First-principles data

compound; space group; system; theory; remark; result; expt.
MgFe2O3; C2/m; -; r²SCAN; not the ground state; "length of lattice vector a 5.144 Å; lattice parameter b 9.105 Å; unit-cell parameter c 2.955 Å; calculated density 5.262 g/cm³; mean NN distance 2.104 Å; interaxial angle β in the conventional cell 122.9 degrees"; -
Sn₂Ge₂Se₃Te; Pm, #6; -; r2SCAN+rVV10; -; "length of lattice vector a 4.713 Å; lattice parameter b 4.026 Å; unit-cell parameter c 11.37 Å; calculated density 5.752 g/cm³; mean NN distance 2.652 Å; interaxial angle β in the conventional cell 90.05 degrees"; -
hexagonal BN; -; 8 GPa; r2SCAN+rVV10; -; "length of lattice vector a 2.488 Å; unit-cell parameter c 5.789 Å; calculated density 2.656 g/cm³; mean NN distance 1.436 Å; shortest B–neighbor distance in the first coordination shell 1.436 Å; maximum distance from B to its first-shell neighbors 1.436 Å"; "BN (hexagonal, P63/mmc) at ambient pressure: density = 2.27 g/cm³ (ceramic, sintered); BN (hexagonal, graphite-like (B12), P63/mmc) at ambient pressure: a = 2.51, c = 6.69 Å"
N; C2/c, #15; -; rVV10; -; "length of lattice vector a 6.201 Å; lattice parameter b 3.960 Å; unit-cell parameter c 6.918 Å; calculated density 1.169 g/cm³; mean NN distance 1.104 Å; interaxial angle β in the conventional cell 110.5 degrees"; N2 (solid): density = 1016 kg/m³ (30 K)
Mg2HfIn; P4/mmm; -; r²SCAN; -; "length of lattice vector a 4.326 Å; unit-cell parameter c 4.492 Å; calculated density 6.754 g/cm³; mean NN distance 3.059 Å"; -
InSe; C2/m, #12; (100) in-plane biaxial strain of -1.5%; HSE06+D3; -; "length of lattice vector a 11.60 Å; lattice parameter b 4.012 Å; unit-cell parameter c 5.032 Å; calculated density 5.855 g/cm³; mean NN distance 2.656 Å; shortest In–neighbor distance in the first coordination shell 2.656 Å"; unstrained InSe (phase not stated): density = 5.55 g/cm³
KNa2Sc3Se6; Cm; -; r²SCAN; -; "length of lattice vector a 6.815 Å; lattice parameter b 11.80 Å; unit-cell parameter c 7.647 Å; calculated density 3.923 g/cm³; mean NN distance 2.797 Å; interaxial angle β in the conventional cell 107.3 degrees"; -
Mo₃WSe₈; P-6m2, #187; under uniaxial strain of -1.5% in the [11-20] direction; r2SCAN+D3(BJ); -; "length of lattice vector a 3.296 Å; unit-cell parameter c 26.12 Å; calculated density 7.525 g/cm³; mean NN distance 2.518 Å; shortest Mo–neighbor distance in the first coordination shell 2.516 Å; maximum distance from Mo to its first-shell neighbors 2.529 Å"; -
In₄S₂Te₃Se; P1, #1; (010) in-plane biaxial strain of +2%; HSE06; -; "length of lattice vector a 7.409 Å; lattice parameter b 7.329 Å; unit-cell parameter c 7.622 Å; calculated density 4.804 g/cm³; mean NN distance 2.559 Å; shortest Te–neighbor distance in the first coordination shell 2.813 Å"; -
CaBaLi₂Sb₂; P-3m1, #164; -; HSE06; -; "length of lattice vector a 4.831 Å; unit-cell parameter c 8.270 Å; calculated density 4.320 g/cm³; mean NN distance 3.004 Å; mean Sb–neighbor distance (3 nearest neighbors) 2.820 Å"; -
KN₃; R-3m, #166; -; HSE06; -; "length of lattice vector a 4.221 Å; unit-cell parameter c 16.24 Å; calculated density 1.612 g/cm³; mean NN distance 1.600 Å"; KN3 (I4/mcm): density = 2.038 g/cm³
BaGeF₆; R-3, #148; -; PBEsol; doubtful; "length of lattice vector a 5.461 Å; unit-cell parameter c 15.03 Å"; -
CrB-type YGe; -; (001) in-plane biaxial strain of -0.8%; r²SCAN; -; "length of lattice vector a 4.246 Å; lattice parameter b 10.65 Å; unit-cell parameter c 3.978 Å; calculated density 5.966 g/cm³; mean NN distance 2.817 Å; shortest Ge–neighbor distance in the first coordination shell 2.687 Å"; YGe (Cmcm): a = 4.262, b = 10.694, c = 3.941 Å (powder, diffraction, on the paper's own axes)
layered perovskite Ta₂SrK₂O₇; -; -; r²SCAN; -; "length of lattice vector a 3.979 Å; unit-cell parameter c 21.77 Å; calculated density 6.163 g/cm³; mean NN distance 2.143 Å"; a = 3.986, c = 21.785 Å (powder X-ray diffraction)
In₂Ti₂N; R-3m, #166; -; r²SCAN; -; "length of lattice vector a 3.131 Å; unit-cell parameter c 29.06 Å; calculated density 6.852 g/cm³; mean NN distance 2.395 Å"; -
GaZnAgSe₃; Cm, #8; -; HSE06; -; "length of lattice vector a 13.62 Å; lattice parameter b 4.028 Å; unit-cell parameter c 5.952 Å; calculated density 5.422 g/cm³; mean NN distance 2.451 Å; interaxial angle β in the conventional cell 115.8 degrees"; -